Computed values

MoSSe (space group P3̄m1), (0001)-plane biaxial strain: +2.4% by PET-MAD-S 1.6+D3(BJ) (machine-learned potential) -> ΔE vs. the undeformed cell 14.13 meV per atom, mean biaxial stress (tension positive) 4.644 GPa
mercury manganese telluride (HgMn₃Te₄) (space group P3̄m1), ferromagnetic (101̄0) sheets with alternating magnetization by GGA-PBE -> cell volume per atom 25.9 Å³ per atom
AgGaSeTe (space group P4mm) by r2SCAN meta-GGA -> formation energy per atom 0.09 eV per atom
molybdenum indium telluride (Mo₃InTe₃) (space group P6₃/m), (0001)-plane biaxial strain: -1.5% by DFT-LDA -> ΔE vs. the undeformed cell 2.280 meV per atom, mean biaxial stress (tension positive) -1.042 GPa
Ag-Pd-Sn compound Ag₃Pd₃Sn₂ (space group Pmm2) by PET-OMat-S (machine-learned potential) -> cell volume per atom 17.6 Å³ per atom
GeMgO₃ (space group C2/m), (001)-plane biaxial strain: +3% by HSE06@PBE -> calculated minimum direct band gap 4.239 eV [experimental value: unstrained GeMgO3 (Pbca): optical gap = 5.68 eV (polycrystal, 295 K, diffuse reflectance)]
face-centered cubic Ni, FM spin arrangement by r2SCAN meta-GGA -> density of states within about 0.4 eV of the Fermi energy 1.210 states/eV per atom, spin polarization ratio near the Fermi energy -75.93 %, maximum spin magnetic moment on a single atom 0.742 Bohr magnetons [experimental value: Ni (fcc, Fm-3m): ordered moment = 0.6 μB (for Ni, 0 K, neutron diffraction)]
Ag2Na2Cl3Br (space group Pmm2) by GGA-PBE -> m_h* (harmonic average over directions) 1.983 m₀
rhombohedral I₃Sb by PET-OMat-S+D3(BJ) (machine-learned potential) -> cell volume per atom 40.4 Å³ per atom [experimental value: volume = 42.20 Å³/atom (diffraction)]
CoNiTe2 (space group R-3m) by GGA-PBE (remark: doubtful: it includes the strain energy of another functional's geometry) -> formation energy per atom 0.08 eV per atom
manganese phosphide (Mn₂P) (space group P6̄2m), FM spin arrangement by GGA-PBE -> formation energy per atom -0.54 eV per atom
In3GaSbAs3 (space group Pmm2), +1% biaxial strain in the (001) plane by PET-OMat-S+D3(BJ) (machine-learned potential) -> ΔE vs. the undeformed cell 1.167 meV per atom, mean biaxial stress (tension positive) 0.654 GPa
Pt8GeSi3 (space group P2/m), -0.5% biaxial strain in the (001) plane by GGA-PBEsol -> density of states within about 0.4 eV of the Fermi energy 0.256 states/eV per atom, ΔE vs. the undeformed cell 0.902 meV per atom, mean biaxial stress (tension positive) -1.837 GPa
tantalum vanadium sulfide (TaVS₅) (space group I4mm), at 1.5 gigapascals by GGA-PBEsol -> volume change -2.656 %
tin silicide (Sn₃Si) (space group P4̄m2), -4.5% biaxial strain in (100), no Poisson relaxation by PBE+SOC -> ΔE vs. the undeformed cell 48.94 meV per atom, mean biaxial stress (tension positive) -5.837 GPa
lead zirconium titanium oxide (Pb₂ZrTiO₆) (space group P4/mmm), at 3 gigapascals by DFT-LDA -> m_h* (harmonic average over directions) 0.382 m₀
AsLaMnO (space group P4/nmm), at 4 gigapascals by GGA-PBEsol -> lattice parameter along the a axis 3.982 Å, c-axis lattice parameter 8.612 Å, mass density 6.925 g/cc, ⟨d_NN⟩ 2.382 Å [experimental value: AsLaMnO (ZrCuSiAs type tetragonal, P4/nmm) at ambient pressure: a = 4.12, c = 9.046 Å (300 K, powder x-ray diffraction)]
cubic O₃PbTi by GGA-PBE (remark: without LO-TO splitting) -> highest phonon wavenumber at q = 0 (without LO–TO splitting) 463 cm^-1 [experimental value: O3PbTi (tetragonal perovskite, P4mm): highest zone-centre phonon = 626.8 cm⁻¹ (ceramic, 300 K, unpolarised Raman)]
Nb3MoO6 (space group R3) by PET-OMat-S (machine-learned potential) -> wavenumber of the lowest-lying optical phonon at the Brillouin zone centre (negative if imaginary) 145.3 cm^-1
WSnSe4 (space group Pmn21), at 1 GPa by rev-vdW-DF2 -> maximum first-shell bond length around tin 2.874 Å, volume change -2.866 %
spinel Co₂O₄Si, (001)-plane biaxial strain: +1% by PET-OMat-S (machine-learned potential) -> ΔE vs. the undeformed cell 1.834 meV per atom, mean biaxial stress (tension positive) 2.874 GPa
NiSi (space group Pmmn), -1.5% uniaxial strain along [001] by GGA-PBEsol -> wavenumber of the lowest-lying optical phonon at the Brillouin zone centre (negative if imaginary) 183.7 cm^-1
ruthenium cobalt silicide (RuCo₃Si₈) (space group R3̄m), at 7.5 gigapascals by PET-OMAD-S (machine-learned potential) -> cell volume per atom 12.5 Å³ per atom
BrI₅Pb₃ (space group P3m1) by DFT-LDA -> C13 12.50 GPa, C33 22.46 GPa, C44 7.05 GPa, Poisson's ratio (Voigt–Reuss–Hill average) 0.317
lanthanum gallium aluminum oxide (La₂GaAlO₆) (space group P4/mmm) by r2SCANh -> calculated E_gap 4.77 eV
sodium lithium bismuth sulfide (NaLi₂Bi₃S₆) (space group C2/m), (010)-plane biaxial strain: +3% by GGA-PBEsol -> cell volume per atom 22.7 Å³ per atom
Cs3Mn8O17 (space group C2/m) by r2SCAN meta-GGA -> calculated E_CBM − E_VBM over the mesh k-points only (may exceed the true E_g, taken as 0 if below 0.1 eV) 0.00 eV
cesium tin arsenide (CsSn₄As₃) (space group P4/mmm) by GGA-PBEsol -> cell volume per atom 32.2 Å³ per atom
tin tungsten oxide (SnWO₅) (space group Amm2) by r2SCAN meta-GGA -> calculated E_gap 0.28 eV
O₃PbSi (space group Pm3̄m) by GGA-PBE -> wavenumber of the lowest-lying optical phonon at the Brillouin zone centre (negative if imaginary) 114.0 cm^-1, average electronic part of the relative permittivity 5.944, directionally averaged long-wavelength refractive index 2.438, optical anisotropy Δn (n_e − n_o) 0.000 [experimental value: O3PbSi (alamosite, P2/c): size of the birefringence = 0.021 (single crystal, at 589 nm); O3PbSi (monoclinic): refractive index = 1.961 (at 589 nm, single value)]
3C-CSi (space group F4̄3m), (001)-plane biaxial strain: +1% by HSE06@PBE -> calculated E_gap 2.12 eV [experimental value: unstrained CSi (β, sphalerite, F-43m): band gap = 2.3 eV (298 K)]
stishovite (SiO2) (space group P42/mnm) by GGA-PBEsol -> C13 178.2 GPa, C33 685.3 GPa, C44 233.9 GPa, Poisson's ratio (Voigt–Reuss–Hill average) 0.293, v_L (polycrystal) 10.54 km/s [experimental value: C13 = 203 GPa (stishovite (rutile structure), 298 K), C33 = 776 GPa (stishovite (rutile structure), 298 K), C44 = 252 GPa (stishovite (rutile structure), 298 K), Poisson's ratio = 0.204 (ultrasonic sound velocities), longitudinal speed of sound = 11.771 km/s (stishovite, single crystal, 298 K, Hill average from single-crystal constants, Brillouin scattering)]